Calculated properties

compound, symmetry, case, theory, remark, result, lab value
InScAsCl, No. 160, pressurized to 8 GPa, rev-vdW-DF2, doubtful, CBM effective mass 1.32 m_0, -
SrZrAg2Pb2, P-62m, at 2 GPa, r2SCAN+rVV10, -, mean atomic volume 24 Å³ per atom, -
ZrTa4C5, No. 12, +1.2% biaxial strain parallel to (001), PET-OMat-S (machine-learned potential), -, mean atomic volume 12 Å³ per atom, -
SnSi5, P3m1, -, GFN1-xTB (tight binding), -, wavenumber of the lowest-lying optical phonon at the Brillouin zone centre (negative if imaginary) 51.65 cm-1, -
TiBiFe2O6, No. 146, -1% biaxial strain parallel to (0001), GGA-PBEsol, -, mean atomic volume 11 Å³ per atom, -
NiTe, -, "two-dimensional structure, ε_biax = +3.6% in plane", RPBE, -, work function 4.3 eV, -
Sc2GaN3, No. 71, -, GGA-PBE, -, ΔEf -1.2 eV per atom, -
Ti3PdSi4, No. 6, +2% biaxial strain parallel to (001), LDA, -, density of electronic states g(E) within roughly 0.2 eV on either side of the Fermi level 0.682 states/eV per atom, -
LaYLu2O6, No. 6, -2% uniaxial strain parallel to [100], GGA-PBEsol, -, E(ε) − E(0) 2.259 meV atom⁻¹; longitudinal stress in uniaxial tension (+) or compression (−) -2.461 GPa, -
TiV3O8, No. 10, +1% biaxial strain parallel to (001), rSCAN, -, density of electronic states g(E) within roughly 0.4 eV on either side of the Fermi level 0.423 states/eV per atom; spin polarisation of the electronic states near the Fermi level 99.71 %; highest spin moment of any atom 1.308 Bohr magnetons, -
HfSSe, P3m1, "-3.6% biaxial strain in the (0001) plane, other dimensions held", MACE-MPA-0+D3(BJ) (machine-learned potential), -, E(ε) − E(0) 30.97 meV atom⁻¹; direction-averaged in-plane stress σip (positive for tension) -6.578 GPa, -
Pd5Co3Ni2, No. 65, -, EAM (force field), -, mean atomic volume 13 Å³ per atom, -
BaAl2SnO6, No. 121, -, PBE0@PBE, -, theoretical min. direct gap 3.046 eV, -
CeRu2Si2, No. 139, -, GGA-PBEsol, -, lattice constant a 4.154 Å; cell parameter along the c axis 9.602 Å; density ρ 7.985 g cm⁻³; mean nearest-neighbour (NN) spacing 2.530 Å; shortest Ru–neighbor distance in the first coordination shell 2.369 Å; distance from Ru to its farthest first-shell neighbor 2.369 Å, "a = 4.197, c = 9.797 Å (body-centred tetragonal ThCr2Si2 type, diffraction)"
Mg2AsBr, No. 160, pressurized to 2 GPa, vdW-DF-cx, -, wavenumber of the lowest-lying optical phonon at the Brillouin zone centre (negative if imaginary) 38.83 cm-1, -
rock-salt RbBr, -, -3% axial strain along [001] at fixed cross-section, GW (G0W0@PBE), -, theoretical min. direct gap 6.804 eV, "unstrained RbBr (NaCl structure, Fm-3m): band gap = 7.2 eV"